Calculated properties

When winstanleyite (titanium tellurite) (treated as non-magnetic) is calculated with DFT-HSE06, the theoretical E_gap is 4.19 eV.
We ran DFT-r2SCAN on RbNaS (P4/nmm) and found that its atomic volume is 27.8 Å³/atom. Experimentally, RbNaS (P4/nmm) has a volume of 27.78 Å³/atom (diffraction).